DFT results

Task: estimate the PBE+D3(BJ) result for trigonal Mo3ReS5Se3 (space group P3m1) (biaxial ε_∥ = +1.6%, (0001) plane).
Answer: lattice constant a 3.262 Å, c 24.29 Å, density 6.462 g/cm3, ⟨d_NN⟩ 2.448 Å, shortest Re–X distance (X in the first shell) 2.389 Å and longest Re bond length in the first coordination shell 2.390 Å

Q: What does PBEsol give for rhombohedral InGa2AlO6 (space group R3)?
A: The lattice constant a is 5.069 Å, the c is 13.59 Å, the density is 6.215 g/cm3 and the ⟨d_NN⟩ is 1.932 Å.

Q: What does PBEsol give for L10 NiPt (space group P4/mmm)?
A: The lattice constant a is 2.682 Å, the c is 3.567 Å, the density is 16.43 g/cm3 and the ⟨d_NN⟩ is 2.603 Å.

Q: What does PBE give for rhombohedral LuCoMnO4 (space group R3m) (biaxial ε_∥ = -4.5%, (0001) plane)?
A: The lattice constant a is 3.294 Å, the c is 25.90 Å, the density is 7.224 g/cm3, the ⟨d_NN⟩ is 1.979 Å, the shortest O–X distance (X in the first shell) is 1.902 Å and the longest O bond length in the first coordination shell is 1.984 Å.

Task: estimate the r2SCAN result for hexagonal WN (space group P63mc) (biaxial ε_∥ = +2%, (0001) plane).
Answer: lattice constant a 2.961 Å, c 6.351 Å, density 13.62 g/cm3, ⟨d_NN⟩ 1.987 Å, shortest W–X distance (X in the first shell) 1.987 Å and longest W bond length in the first coordination shell 2.082 Å
Experiment gives unstrained WN (phase not stated) a density of 15940 kg/m³.

Q: What does PBE give for Ba3SrBi2 (space group Immm) (-0.75% biaxial strain in the (010) plane)?
A: The lattice constant a is 5.276 Å, the lattice constant b is 5.386 Å, the c is 18.86 Å, the density is 5.684 g/cm3, the ⟨d_NN⟩ is 3.601 Å and the shortest Ba–X distance (X in the first shell) is 3.574 Å.

Task: estimate the PBE result for orthorhombic W3MoO12 (space group Pmmm).
Answer: lattice constant a 3.831 Å, lattice constant b 5.417 Å, c 10.83 Å, density 6.200 g/cm3 and ⟨d_NN⟩ 1.914 Å

Task: estimate the PBEsol result for trigonal Ba3SrTa2O9 (space group P-3m1) (biaxial ε_∥ = +2%, (11-20) plane).
Answer: lattice constant a 6.013 Å, c 7.727 Å, density 7.018 g/cm3, ⟨d_NN⟩ 2.178 Å, shortest Ba–X distance (X in the first shell) 2.845 Å and longest Ba bond length in the first coordination shell 3.043 Å
In the lab, unstrained Ba3SrTa2O9 (P-3m1) shows a = 5.95, c = 7.47 Å (powder).

Task: estimate the PBE result for Mn3Co (space group P4/mmm) (+3% biaxial strain in the (001) plane) (remark: doubtful).
Answer: lattice constant a 4.174 Å, c 2.781 Å, density 7.665 g/cm3, ⟨d_NN⟩ 2.508 Å, shortest Mn–X distance (X in the first shell) 2.508 Å and longest Mn bond length in the first coordination shell 2.508 Å

Q: What does PBEsol give for a freestanding sheet of VSnS4 (uniaxial strain of -1% in the sheet plane, transverse to the shortest primitive vector)?
A: The lattice constant a is 3.410 Å, the lattice constant b is 6.159 Å, the ⟨d_NN⟩ is 2.393 Å, the thickness between the outermost atoms is 2.881 Å, the shortest S–X distance (X in the first shell) is 2.350 Å and the longest S bond length in the first coordination shell is 2.568 Å.

Q: What does PBE give for monoclinic TiTa2IrCo8 (space group Cm) (biaxial ε_∥ = -1%, (001) plane)?
A: The lattice constant a is 8.853 Å, the lattice constant b is 5.145 Å, the c is 6.351 Å, the density is 12.33 g/cm3, the ⟨d_NN⟩ is 2.532 Å and the shortest Ta–X distance (X in the first shell) is 2.529 Å.

Q: What does PBEsol give for IrNi5Cu2Al8 (space group Cmmm) (-1.2% uniaxial strain along [100])?
A: The lattice constant a is 5.758 Å, the lattice constant b is 8.254 Å, the c is 8.240 Å, the density is 7.028 g/cm3, the ⟨d_NN⟩ is 2.495 Å and the shortest Ni–X distance (X in the first shell) is 2.460 Å.

Task: estimate the PBEsol result for rhombohedral Nb3Mo3Al2 (space group R32).
Answer: lattice constant a 7.122 Å, c 8.687 Å, density 8.101 g/cm3 and ⟨d_NN⟩ 2.584 Å

Task: estimate the PBE result for Sn2ZrTiO6 (space group Pmm2) (+1% uniaxial strain along [001]).
Answer: lattice constant a 3.946 Å, lattice constant b 7.825 Å, c 4.707 Å, density 5.398 g/cm3, ⟨d_NN⟩ 2.003 Å and shortest Ti–X distance (X in the first shell) 1.716 Å

Task: estimate the PBE+D3(BJ) result for alpha-Bi2SeO5.
Answer: lattice constant a 11.37 Å, lattice constant b 16.41 Å, c 5.523 Å, density 7.439 g/cm3, ⟨d_NN⟩ 1.959 Å and shortest Se–X distance (X in the first shell) 1.717 Å
As measured, it has a = 11.425, b = 16.244, c = 5.487 Å (293 K, diffraction, on the paper's own axes).

Task: estimate the PBEsol result for tetragonal Hf3ZrO8 (space group P-42m) (biaxial ε_∥ = -0.5%, (001) plane).
Answer: lattice constant a 5.011 Å, c 5.154 Å, density 9.685 g/cm3, ⟨d_NN⟩ 2.052 Å, longest O bond length in the first coordination shell 2.077 Å and lattice strain perpendicular to the (001) planes 0.221 %

Task: estimate the rev-vdW-DF2 result for monoclinic CdCoCl4 (space group C2/m) (biaxial ε_∥ = +1.2%, (100) plane).
Answer: lattice constant a 11.48 Å, lattice constant b 3.704 Å, c 6.559 Å, density 3.804 g/cm3, ⟨d_NN⟩ 2.485 Å and shortest Co–X distance (X in the first shell) 2.447 Å

Q: What does rVV10 give for orthorhombic WMo3Te8 (space group Imm2) (biaxial ε_∥ = -0.8%, (010) plane)?
A: The lattice constant a is 3.570 Å, the lattice constant b is 28.59 Å, the c is 6.183 Å, the density is 7.854 g/cm3, the ⟨d_NN⟩ is 2.760 Å and the shortest W–X distance (X in the first shell) is 2.760 Å.

Task: estimate the r2SCAN result for D023 HfAl3 (space group I4/mmm) (at a pressure of 2.5 GPa).
Answer: lattice constant a 3.947 Å, c 16.93 Å, density 6.536 g/cm3, ⟨d_NN⟩ 2.792 Å, shortest Hf–X distance (X in the first shell) 2.792 Å and longest Hf bond length in the first coordination shell 2.961 Å
In experiments on HfAl3 (I4/mmm) at ambient pressure, a = 3.988, c = 17.14 Å (powder X-ray diffraction) and the density is 6.31 g/cm³ (X-ray).

Task: estimate the r2SCAN result for SnSi3C2Ge2 (space group Pmm2) (+2.4% biaxial strain in the (001) plane).
Answer: lattice constant a 3.474 Å, lattice constant b 3.740 Å, c 10.26 Å, density 4.637 g/cm3, ⟨d_NN⟩ 2.141 Å and shortest Si–X distance (X in the first shell) 1.974 Å

Task: estimate the PBEsol result for a sheet of GaAlTe2.
Answer: lattice constant a 4.048 Å, ⟨d_NN⟩ 2.571 Å, thickness between the outermost atoms 5.046 Å, shortest Al–X distance (X in the first shell) 2.476 Å and longest Al bond length in the first coordination shell 2.667 Å

Q: What does r2SCAN+D3(BJ) give for monoclinic Zr2TiSSe5 (space group Cm) (+1% [010] uniaxial strain)?
A: The lattice constant a is 13.75 Å, the lattice constant b is 3.728 Å, the c is 8.759 Å, the density is 5.050 g/cm3, the ⟨d_NN⟩ is 2.578 Å and the shortest S–X distance (X in the first shell) is 2.429 Å.

Q: What does PBEsol give for monoclinic TiHfCN (space group Cm) (+1.5% [010] uniaxial strain)?
A: The lattice constant a is 13.63 Å, the lattice constant b is 3.163 Å, the c is 6.201 Å, the density is 9.659 g/cm3, the ⟨d_NN⟩ is 2.170 Å and the shortest Ti–X distance (X in the first shell) is 2.119 Å.

Q: What does PBEsol give for TiMo3 (space group R-3m)?
A: The lattice constant a is 8.763 Å, the c is 2.757 Å, the density is 9.123 g/cm3 and the ⟨d_NN⟩ is 2.691 Å.